We ran HSE06+D3(BJ) on As₂OSe₂ (space group C2/m, monoclinic) and found that its theoretical band gap E_g is 1.68 eV.
We ran HSE06 hybrid DFT on Na₃AgBr₃I (space group Cm, monoclinic) and found that its theoretical E_g^dir is 4.112 eV.
When Sn₃GeSi (space group R3m, rhombohedral) is calculated with GGA-PBEsol, the ΔH_f is 0.08 eV/atom.
When CaSn₂Se₃ (space group Immm, orthorhombic) (+1.5% shear strain between [001] and [010]) is calculated with SG4, the theoretical band gap E_g is 0.39 eV.
We ran HSE06 hybrid DFT on rhombohedral LaGaO3 (space group R-3c) (-1% uniaxial strain along [0001]) and found that its theoretical band gap E_g is 5.47 eV. When unstrained LaGaO3 (Pnma) is measured, the band gap is 4.4 eV.
When TiNbGe (space group I4/mmm) is calculated with r2SCAN meta-GGA, the near-Fermi-level density of states (DOS, window half-width ≈ 0.2 eV) is 0.523 states/eV per atom.
When Ti₃S₅O (space group P31m, trigonal) is calculated with rVV10 (remark: doubtful: the cell and its end members may not have kept one structure), the mixing enthalpy with respect to P-3m1 TiS₂ and P-3m1 TiO₂ is 17.24 meV per atom.
When Mg₃Cu₂In (space group P4/mmm, tetragonal) is calculated with HSE06 hybrid DFT, the B_0 is 54 GPa.